According to DFT-PBEsol, Au1 Li2 Sn1 in No. 216 has an average volume per atom of 16.7 Å³ per atom. Experiment gives it a volume of 16.68 Å³/atom (diffraction).